Computed values

At the DD-r2SCANH level, BiTeO₄ [Cc] shows a calculated largest gap near EF of 4.381 eV and a calculated energy separation between the highest filled and lowest empty states of 4.381 eV.

At the HSE level, a neutral indium-on-aluminum antisite (InAl) (site 2 of 5) in Al₅In₂AsSb₆ [Imm2] (28-atom cell) shows a calculated largest gap near EF of 1.274 eV and a calculated energy separation between the highest filled and lowest empty states of 1.274 eV.

According to r2SCAN+rVV10, a sulfur dopant on an oxygen site (SO) (site 2 of 3) in MnSr₂Ge₂O₇ melilite (1 in 28) has a calculated largest gap near EF of 1.661 eV and a calculated energy separation between the highest filled and lowest empty states of 1.661 eV. As measured, undoped MnSr2Ge2O7 (P-421m) has a band gap of 3.5 eV (powder, diffuse reflectance).

At the HSE level, a nickel dopant on an iridium site (NiIr) in IrBaCsH₆ [F4̄3m] (1 in 8) shows a calculated largest gap near EF of 2.737 eV, a net spin magnetic moment per cell of 1 μ_B and a maximum local spin moment of 0.419 μ_B.

At the r2SCAN0 level, SnAgScS₄ [Imma] shows a calculated largest gap near EF of 1.773 eV and a calculated energy separation between the highest filled and lowest empty states of 1.773 eV.

According to rVV10, a zinc dopant on a thallium site (ZnTl) (4-fold site) in ZrTl₄S₄ [C2/m] (1 in 12) (remark: doubtful: the k-mesh, or the interpolation on it, may be too coarse) has a calculated largest gap near EF of 1.308 eV.

At the HSE level, a mercury dopant on a copper site (HgCu) in chalcopyrite AlCuS₂ (6.25% Hg) shows a calculated largest gap near EF of 1.823 eV, a calculated energy separation between the highest filled and lowest empty states of 0.634 eV, a net spin magnetic moment per cell of 1 μ_B and a maximum local spin moment of 0.291 μ_B. In experiments on undoped AlCuS2 (chalcopyrite, I-42d), the band gap is 3.5 eV (direct).

According to HSE, Fr₂AsOF₅ [I4mm] has a calculated largest gap near EF of 5.137 eV and a calculated energy separation between the highest filled and lowest empty states of 5.137 eV.

At the HSE level, a neutral oxygen interstitial defect (Oᵢ) in RuLi₄H₆ [R3̄c] (44-atom cell) shows a calculated largest gap near EF of 3.696 eV and a calculated energy separation between the highest filled and lowest empty states of 3.696 eV.

According to r²SCAN, Sb substituting for Te in Cu2CdSiS2Te2 [Fmm2] (1 in 8) has a calculated largest gap near EF of 0.386 eV and a calculated energy separation between the highest filled and lowest empty states of 0.000 eV.

According to r²SCAN, a ruthenium dopant on an aluminum site (RuAl) in rhombohedral AlLaO₃ [R3̄c] (25% Ru) has a calculated largest gap near EF of 1.833 eV and a calculated energy separation between the highest filled and lowest empty states of 0.314 eV. As measured, undoped AlLaO3 (R-3c) has a band gap of 5.6 eV (single crystal, optical measurement).

According to HSE06+D3(BJ), a neutral bromine-on-tellurium antisite (BrTe) in Sr₂TeBr₂ [R3̄m] (35-atom cell) has a calculated largest gap near EF of 3.648 eV and a calculated energy separation between the highest filled and lowest empty states of 0.000 eV.